Calculated properties

DFT-LDA run on triclinic C10H24Cu2N4O8 in P-1, at 8 GPa (remark: not the ground state; doubtful: the gap is so narrow that the bands may be inverted) finished: mean electron effective mass = 2.42 m_e
r2SCAN meta-GGA run on orthorhombic tungsten titanium silicide (WTi2Si3) in Amm2 finished: lattice constant a = 3.464 Å, lattice constant b = 3.934 Å, lattice constant c = 12.60 Å, density = 7.034 g/cm³, mean distance to the nearest neighbour = 2.618 Å
PBEsol+D3(BJ) run on trigonal calcium aluminum telluride (Ca2Al2Te5) in P-3m1, +1.6% biaxial strain in the (0001) plane finished: calculated smallest direct gap = 0.374 eV
PET-OMat-S (machine-learned potential) run on tetragonal iridium nickel silicide (IrNiSi) in P4/nmm finished: volume = 12.6 Å³/atom
r2SCAN meta-GGA run on orthorhombic titanium vanadium ruthenium silicide (Ti3VRu2Si4) in Amm2, +3% uniaxial strain along [010], other dimensions held finished: mean distance to the nearest neighbour = 2.463 Å, shortest distance from V to its first shell of neighbours = 2.515 Å, longest distance from V to its first shell of neighbours = 3.300 Å
HSE06 hybrid DFT run on Hf2RuAl3 in P63/mmc finished: volume = 16.7 Å³/atom
DFT-LDA run on orthorhombic sodium carbide (NaC) in Immm finished: energy relative to the I41/acd structure = -1.620 meV/atom
HSEsol run on orthorhombic Cs2MgCdAg2S4 in C222 finished: calculated band gap = 3.15 eV
HSEsol run on tetragonal barium titanium tin oxide (BaTi2SnO6) in P4/mmm finished: onset of strong absorption (10 per μm) = 3.629 eV, reflectance at 589 nm = 20.39 %, refractive index at 589 nm = 2.646, extinction coefficient at 589 nm = 0.000, refractive index at 193 nm = 2.237, extinction coefficient at 193 nm = 1.794
HSE06 hybrid DFT run on α-cristobalite GeO2 in P41212 finished: lattice constant a = 5.097 Å, lattice constant c = 7.215 Å, density = 3.708 g/cm³, mean distance to the nearest neighbour = 1.736 Å, shortest distance from Ge to its first shell of neighbours = 1.736 Å, longest distance from Ge to its first shell of neighbours = 1.738 Å; vs expt.: a = 4.99, c = 7.06 Å (α-cristobalite type); GeO2 (phase not stated): density 4.28 g/cm³
GW (G₀W₀@PBE) run on rhombohedral Ti2Si5C7 in R3m, -2.25% biaxial strain in the (0001) plane finished: calculated smallest direct gap = 1.811 eV
r2SCAN meta-GGA run on hexagonal intermetallic BaRh2Sn in P63/mmc finished: formation energy = -0.49 eV/atom
GGA-PBEsol run on monoclinic intermetallic Cu3Rh2PtNi2 in Cm finished: density of states within about 0.2 eV of the Fermi level = 1.308 states/eV per atom, spin polarisation near the Fermi level = -15.91 %, largest spin moment on one atom = 0.446 μB
r2SCAN meta-GGA run on monoclinic Ca2Ag2ZrSe4S in Cm finished: volume = 23.6 Å³/atom
vdW-DF run on ZrS3 in Cmcm, at 4.5 GPa finished: calculated smallest direct gap = 0.984 eV; vs expt.: ZrS3 (ZrSe3 type, P21/m) at ambient pressure: smallest direct gap 2.57 eV (single crystal, E perpendicular to b, optical absorption)
MACE-MPA-0 (machine-learned potential) run on cubic intermetallic RhZn7 in Fm-3m, on the lattice of RhPd7 finished: longitudinal speed of sound in a polycrystal = 3.652 km/s, transverse speed of sound in a polycrystal = 1.834 km/s, elastic Debye temperature = 246.8 K
HISS run on Zr5SSe9 in P3m1, at 3 GPa finished: calculated band gap = 0.87 eV
mBEEF run on LaMnTiSn2 in I-4m2 (remark: doubtful) finished: calculated band gap = 0.00 eV
TASK run on tetragonal Sc2VAsO8 in I-4 finished: calculated band gap = 3.18 eV
HSE06 hybrid DFT run on hexagonal intermetallic CaInSn in P63/mmc, at 1 GPa finished: volume = 26.4 Å³/atom
HSE06+D3(BJ) run on monoclinic C4HClN2S2 in P21/c, at 1.5 GPa finished: calculated smallest direct gap = 2.286 eV
LAK run on monoclinic rubidium potassium silver phosphide (RbKAgP) in P21/m (remark: doubtful: it includes the strain energy of another functional's geometry) finished: formation energy = -0.43 eV/atom
r2SCAN meta-GGA run on double perovskite LiLa2NbO6 finished: mean electron effective mass = 2.13 m_e
GGA-PBEsol run on tetragonal intermetallic VAu in P4/mmm (remark: not the ground state; doubtful) finished: volume = 15.1 Å³/atom
EAM (force field) run on tetragonal intermetallic ZrTiCo2 in P4/mmm, P4/mmm order with 67% unlike pairs finished: shear modulus (Hill average) = 38.45 GPa, Young's modulus (Hill average) = 105.3 GPa, highest zone-centre vibration of the computed cell = 292.4 cm⁻¹, energy relative to the Fm-3m order = 6.385 meV/atom, Poisson's ratio (Hill average) = 0.369, longitudinal speed of sound in a polycrystal = 5.106 km/s
WC run on FeCoSi in P3m1 finished: density of states within about 0.2 eV of the Fermi level = 0.678 states/eV per atom, spin polarisation near the Fermi level = -21.60 %, largest spin moment on one atom = 2.564 μB
PET-OMat-S (machine-learned potential) run on orthorhombic intermetallic Nb6MoRu in Cmmm finished: energy relative to the I4/mmm order = 1.797 meV/atom
MACE-MPA-0 (machine-learned potential) run on SmMnSi in P4/nmm finished: formation energy = -0.56 eV/atom
PET-OMat-S (machine-learned potential) run on tetragonal intermetallic SmCoGa in P4/nmm (remark: without LO-TO splitting) finished: highest zone-center phonon frequency = 228 cm-1
GGA-PBEsol run on β-CuGaO2, -1.6% biaxial strain in the (010) plane (remark: doubtful: the gap is so narrow that the bands may be crossed or inverted) finished: calculated band gap = 0.12 eV; vs expt.: CuGaO2 (Pna21): optical gap 1.47 eV (at an unstated temperature, by diffuse reflectance, on a powder)
r2SCAN+rVV10 run on orthorhombic intermetallic CoRuAgCu in Pmm2 finished: net magnetic moment = 0.77 μB/atom
DFT-LDA run on C5H5BrClN in Pca21, at 1.5 GPa (remark: doubtful) finished: hole mass (harmonic mean over directions) = 3.271 m_e